Task: estimate the DFT-PBEsol result for hexagonal LaBr3.
Answer: volume 30.3 Å³ per atom
As measured, it has a volume of 30.98 Å³/atom (diffraction).

Q: What does DFT-r2SCAN give for SrVZnF6 [P312]?
A: The volume is 14.5 Å³ per atom.